HSE06@PBE run on defect chalcopyrite Ga2CdTe4, under biaxial strain of +2% in the (100) plane, other dimensions fixed finished: calculated smallest direct gap = 1.719 eV
PBEsol run on BiNbLi2O6 in R-3, biaxial ε∥ = +2.25%, (0001) plane finished: calculated smallest direct gap = 1.435 eV
SCAN run on rock-salt NaF in Fm-3m finished: calculated smallest direct gap = 7.213 eV; vs expt.: band gap 11.6 eV (NaCl structure)
HSE06 run on Zn5S3Se2 in R3m, under 2 GPa finished: calculated smallest direct gap = 2.852 eV
HSE06 run on Sn2ZnS2Se in P3m1 finished: calculated smallest direct gap = 2.485 eV
GW (G0W0 from PBE) run on PbTiO3 in Pm-3m, on the lattice of PbZrO3 finished: calculated smallest direct gap = 2.709 eV
HSE06 run on CdBr2, sheet finished: calculated smallest direct gap = 4.644 eV
PBE+D3(BJ) run on CdZnS2 in P3m1, -4.5% biaxial strain in the (0001) plane, other dimensions held finished: calculated smallest direct gap = 1.293 eV
GW (G0W0 from PBE) run on Sn2Na2O3 in R-3m finished: calculated smallest direct gap = 2.310 eV
PBEsol run on SnSi2O6 in C222, keeping the GeSi2O6 lattice (remark: doubtful) finished: calculated smallest direct gap = 3.409 eV
PBE run on AlGaN2 in P3m1 finished: calculated smallest direct gap = 2.613 eV
PBE+D3 run on Zn2MgO3 in Cm, under biaxial strain of +2.4% in the (100) plane, other dimensions fixed finished: calculated smallest direct gap = 1.451 eV; vs expt.: Zn2MgO3 (alloy, P63mc): band gap 3.99 eV (film, optical transmission)
PBE run on Hf2PbBaO6 in P4/mmm finished: calculated smallest direct gap = 3.610 eV
r2SCAN run on SnSi4Ge5 in I-4, +1% uniaxial strain along [001], other dimensions held finished: calculated smallest direct gap = 1.411 eV
r2SCAN run on TiSiN2O in P21, biaxial ε∥ = +1.5%, (001) plane finished: calculated smallest direct gap = 2.808 eV
r2SCAN run on InI in Cmcm finished: calculated smallest direct gap = 1.614 eV